First-principles data

We ran PET-OMat-S (machine-learned potential) on rutile-type CrO2 and found that its volume is 10.0 Å³/atom. Experimentally, it has a volume of 9.50 Å³/atom (diffraction).
We ran PET-OMat-S+D3(BJ) (machine-learned potential) on hexagonal LiIO3 and found that its volume is 12.9 Å³/atom. Experiment gives it a volume of 13.44 Å³/atom (diffraction).
When SnSi3CGe3 in Pmm2 (-2.4% biaxial strain in the (001) plane) is calculated with DFT-PBEsol, the volume is 18.6 Å³/atom.
We ran RPBE on rock-salt TiN (-1% biaxial strain in the (001) plane) and found that its volume is 9.7 Å³/atom. Experiment gives unstrained TiN (Fm-3m) a volume of 9.49 Å³/atom (diffraction).
When Al2AsSb in P3m1 (+2% uniaxial strain along [1-100]) is calculated with PBE+D3, the volume is 27.0 Å³/atom.
When HfPtS4 in P2/m (-1.5% biaxial strain in the (100) plane) is calculated with CHGNet 0.3.0+D3(BJ) (machine-learned potential) (remark: doubtful: it relaxed to a cell whose proportions differ from the given one's by over 8%), the volume is 18.8 Å³/atom.
We ran PET-OMAD-S (machine-learned potential) on ZrNbN2 in P4/mmm and found that its volume is 11.1 Å³/atom.
When Cd6Se5Te in R3 (-1% uniaxial strain along [0001]) is calculated with DFT (LDA), the volume is 28.1 Å³/atom.